Simulation summary

When WMoS4 (P-6m2) (under uniaxial strain of +1% in the [1-100] direction) is calculated with GFN1-xTB (tight binding) (remark: doubtful: it relaxed to a cell whose proportions differ from the given one's by over 8%), the volume per atom is 17.4 Å³ per atom. We ran revPBE on Ta3CN2 (Imm2) and found that its volume per atom is 11.9 Å³ per atom. We ran r²SCAN on ScAlN2 (P4/mmm) ((110)-plane biaxial strain: +0.8%) and found that its volume per atom is 10.2 Å³ per atom. Experimentally, unstrained BiFeO3 (R3c) has a volume of 12.48 Å³/atom (diffraction). We ran r²SCAN on rhombohedral BiFeO3 (R3c) (+0.75% biaxial strain in the (0001) plane) and found that its volume per atom is 12.5 Å³ per atom. Experimentally, HfO2 (P21/c) has a volume of 11.53 Å³/atom (diffraction). We ran LDA on rutile hafnium oxide and found that its volume per atom is 12.1 Å³ per atom. We ran PET-OMat-S (machine-learned potential) on WMoN2 (P3m1) and found that its volume per atom is 10.2 Å³ per atom. When TiGeO4 (Cmmm) is calculated with rigid-ion Morse (force field), the volume per atom is 9.9 Å³ per atom. When zirconium diselenide (Fm-3m) is calculated with MACE-MPA-0 (machine-learned potential), the volume per atom is 23.8 Å³ per atom. In experiments on unstrained Al2O3 (R-3c), the volume is 8.48 Å³/atom (diffraction). When alumina (R-3) (under uniaxial strain of +1% in the [0001] direction) is calculated with MACE-MPA-0+D3(BJ) (machine-learned potential), the volume per atom is 9.1 Å³ per atom. We ran Stillinger-Weber (force field) on Hg2SSe (P-4m2) and found that its volume per atom is 26.6 Å³ per atom. We ran r²SCAN on GaAlBP3 (P3m1) and found that its volume per atom is 17.5 Å³ per atom. We ran LDA on Sr2ZrNbO6 (I4/m) ((100)-plane biaxial strain: -2.4%) and found that its volume per atom is 12.7 Å³ per atom. When Cs3BrI2 (P4/mmm) ((001)-plane biaxial strain: +0.5%) is calculated with MACE-MPA-0 (machine-learned potential), the volume per atom is 48.3 Å³ per atom. When NbVO4 (Cmmm) is calculated with PET-OMat-S (machine-learned potential), the volume per atom is 11.6 Å³ per atom. We ran GGA-PBE on ScMoGa2 (Pmm2) and found that its volume per atom is 17.4 Å³ per atom. When FePt3Ni2 (P2/m) ((001)-plane biaxial strain: -0.8%) is calculated with PET-OMat-S (machine-learned potential), the volume per atom is 13.1 Å³ per atom. Measurements on unstrained SiS2 (I-42d) find a volume of 21.34 Å³/atom (diffraction). When HP3-silicon disulfide (under uniaxial strain of -3% in the [100] direction) is calculated with GGA-PBEsol, the volume per atom is 21.3 Å³ per atom. When Sr2HfTiO6 (Pmm2) is calculated with r²SCAN, the volume per atom is 13.1 Å³ per atom. When CdCoO3 (Pm-3m) is calculated with GGA-PBEsol, the volume per atom is 10.2 Å³ per atom. Measurements on PtSi (Pnma) at ambient pressure find a volume of 14.95 Å³/atom (diffraction). We ran GGA-PBEsol on MnP-type platinum silicide (at 1.5 gigapascals) and found that its volume per atom is 14.8 Å³ per atom. When Zn3SSeTe (Imm2) is calculated with Stillinger-Weber (force field), the volume per atom is 23.8 Å³ per atom. When unstrained RbOs2O6 (Fd-3m) is measured, the volume is 14.37 Å³/atom (300 K, diffraction). We ran GGA-PBEsol on RbOs2O6 (Fd-3m) (-3% uniaxial strain along [001]) and found that its volume per atom is 14.3 Å³ per atom. When TaMo (Cmmm) ((100)-plane biaxial strain: +1.5%) is calculated with GGA-PBE, the volume per atom is 17.2 Å³ per atom. We ran GFN1-xTB (tight binding) on In2Ga2AlP5 (R3m) (at 1 GPa) and found that its volume per atom is 23.2 Å³ per atom. We ran GGA-PBEsol on Sr2NbSnO6 (P4/mmm) and found that its volume per atom is 13.4 Å³ per atom. When MgZnO2 (R-3m) (-1% uniaxial strain along [11-20]) is calculated with GGA-PBEsol, the volume per atom is 9.5 Å³ per atom. We ran GGA-PBEsol on Sc5AlN6 (C2/m) and found that its volume per atom is 10.7 Å³ per atom. When GaB5N3Sb3 (C2) (at 1.5 GPa) is calculated with PBE+D3(BJ), the volume per atom is 17.3 Å³ per atom. We ran GFN1-xTB (tight binding) on ZrTiS4 (P4/nbm) (starting space group: Pban) and found that its volume per atom is 18.5 Å³ per atom. When HfTiO4 (Pmmn) is calculated with r²SCAN, the volume per atom is 10.5 Å³ per atom. When zirconium titanate (Cmmm) is calculated with vdW-DF, the volume per atom is 12.2 Å³ per atom. When BaSrTi2O6 (Cm) is calculated with GGA-PBEsol, the volume per atom is 12.3 Å³ per atom.